Simulation summary

At the PET-OMAD-S (machine-learned potential) level, BaSrPt2Si2 in P-6m2 shows a lowest optical phonon at the zone centre (negative if imaginary) of 15.19 cm⁻¹.

At the DFT (PBEsol) level, Zr<sub>2</sub>FeNi<sub>9</sub> in P4/mmm shows a lowest optical phonon at the zone centre (negative if imaginary) of 100.7 cm⁻¹.

At the PET-OMAD-S (machine-learned potential) level, In4N2PAs in Pmm2 shows a volume of 20.6 Å³ per atom.

According to PBEsol+DMFT, Co<sub>2</sub>NiPd in P4/nmm has a largest lasting moment of a d shell in the paramagnet of 1.525 μB, a largest instantaneous moment of a d shell of 1.846 μB and a mass enhancement of the quasiparticles of 3.590.

Experimentally, GeS2 (phase not stated) has a band gap of 3.4 eV. According to HSE06+D3(BJ), GeS2 in Pa-3 has a calculated band gap of 0.00 eV.

According to LDA+SOC, PtSi<sub>2</sub> in Pnnm has a density of states within about 0.2 eV of the Fermi level of 0.354 states/eV per atom.

According to MEAM (force field), Co<sub>4</sub>Cu<sub>3</sub> in I4/mmm (under uniaxial strain of -1% in the [100] direction) has a volume of 11.4 Å³ per atom.

According to DFT (PBEsol), AuAlTi2O6 in P4/mmm (at 9 GPa) has a volume of 10.4 Å³ per atom.

According to r2SCAN meta-GGA, LaNiO<sub>6</sub>I in P312 has a formation energy of -1.63 eV per atom.

According to SevenNet-0 (machine-learned potential), GdSH in P4/nmm (at 2 gigapascals) has a volume of 15.7 Å³ per atom.

At the PET-OMat-S (machine-learned potential) level, B1 Ca1 Co3 Cu1 in P6/mmm, No. 191 (biaxially strained by +1.5% in the (0001) plane) shows a volume of 12.9 Å³ per atom.

According to PET-OMat-S (machine-learned potential), MgZnBiSbN4 in Pc (+2% biaxial strain in the (001) plane) has an energy relative to the unstrained cell of 2.019 meV/atom and a mean in-plane stress, positive in tension of 1.125 GPa.

At the r2SCAN meta-GGA level, ordered Y<sub>3</sub>Sc<sub>0.5</sub>In<sub>0.5</sub>N<sub>4</sub> in P2/m shows a formation energy of -1.77 eV per atom.

At the r2SCAN meta-GGA level, ZrSi<sub>3</sub>C<sub>2</sub>Ge<sub>2</sub> in P-4m2 shows a density of 4.692 g/cm³, a mean distance to the nearest neighbour of 2.136 Å, a lattice constant a of 3.101 Å, a lattice constant c of 12.69 Å and a mean distance from the Zr site to its 8 nearest neighbours of 2.947 Å.

According to DFT (PBEsol), WIr2Co in Ama2 has a density of states within about 0.2 eV of the Fermi level of 0.718 states/eV per atom, a spin polarisation near the Fermi level of 0.38 %, a shear modulus (Hill average) of 182.9 GPa, a Young's modulus (Hill average) of 467.8 GPa, a largest spin moment on one atom of 0.226 μB and an energy relative to the Amm2 structure of 5.87 meV/atom.

In experiments on SrAl2O4 (P21), a = 8.447, b = 8.816, c = 5.163 Å (diffraction, on the paper's own axes). According to r2SCAN meta-GGA, SrAl2O4 in P21 (-0.5% biaxial strain in the (100) plane) has a lattice constant a of 5.188 Å, a lattice constant b of 8.769 Å, a lattice constant c of 8.410 Å, a density of 3.576 g/cm³, a mean distance to the nearest neighbour of 1.860 Å and a shortest distance from O to its first shell of neighbours of 1.743 Å.